## beta-trisilicon tetranitride
DFT (PBEsol) results
E_form: -1.22 eV per atom
experimental value: formation enthalpy = -828 kJ/mol (powder, 298.15 K, fluorine combustion calorimetry)

## Cd2BeSSe2 (space group I-4m2)
DFT (PBE) results
cell volume per atom: 23.9 Å³ per atom

## fcc cobalt metal, +2.4% biaxial strain parallel to (001), zero out-of-plane strain
DFT (PBEsol) results
total magnetic moment per atom: 1.66 μB per atom
experimental value: unstrained Co (fcc, Fm-3m): saturation moment per atom = 1.739 μB

## lithium hexafluoroaurate (space group R-3), +1.6% biaxial strain parallel to (0001), zero out-of-plane strain
DFT-LDA results
theoretical minimum direct band gap: 2.061 eV

## Sc2InAlN4 (space group P4/mmm)
SevenNet-0 (machine-learned potential) results
E_form: -1.13 eV per atom

## Bi2O2Se (space group I4/mmm), -2.4% uniaxial strain along [001]
HSE06@PBE results
theoretical minimum direct band gap: 2.145 eV

## BiAlO₃ (bismuth aluminum oxide) (space group R3m), +3% biaxial strain parallel to (0001), zero out-of-plane strain
r2SCAN meta-GGA results
CBM effective mass: 0.35 m₀

## SrPbTi₂O₆ (strontium lead titanium oxide) (space group Pmm2), [001]–[100] shear strain: +1.5%
DFT (PBEsol) results
energy relative to the unstrained structure: 0.580 meV/atom
shearing stress: 1.053 GPa

## sodium tellurate(IV) (space group Pma2)
HSE06@PBE results
theoretical minimum direct band gap: 4.415 eV

## EuMnCoAs₂ (europium manganese cobalt arsenide) (space group I-4m2), uniaxially strained by +2.4% along [110]
DFT (PBEsol) results
remark: doubtful
density of states N(E) averaged over approximately EF ± 0.2 eV: 0.859 states/eV per atom
spin polarization near the Fermi level: 38.64 %

## YLuO3 (space group R-3c), on the lattice of LaLuO3
DFT (PBE) results
theoretical minimum direct band gap: 2.939 eV

## nickel (space group Fm-3m)
DFT (PBE) results
density of states N(E) averaged over approximately EF ± 0.2 eV: 1.700 states/eV per atom
average band velocity magnitude at EF: 2.838 10⁵ m/s
spin polarization near the Fermi level: -79.87 %
max. atomic spin moment ms: 0.709 Bohr magnetons
experimental value: ordered moment = 0.6 μB (fcc, for Ni, 0 K, neutron diffraction)

## PtCr₂Se₂Te₄ (space group P3m1), (0001) in-plane biaxial strain of +3%
optB88-vdW results
density of states N(E) averaged over approximately EF ± 0.2 eV: 0.458 states/eV per atom
spin polarization near the Fermi level: 32.96 %
max. atomic spin moment ms: 3.146 Bohr magnetons

## HfZrNbN₃ (hafnium zirconium niobium nitride) (space group P3m1), uniaxially strained by +3% along [0001]
PET-OMAD-S (machine-learned potential) results
cell volume per atom: 11.3 Å³ per atom

## TiMo₃N₄ (titanium molybdenum nitride) (space group P-6m2), (11-20) in-plane biaxial strain of +1%
r2SCAN meta-GGA results
strain component in the direction normal to (11-20): -0.597 %

## GeGa₂Te₄ (space group I-4m2)
DFT (PBE) results
E_form: -0.07 eV per atom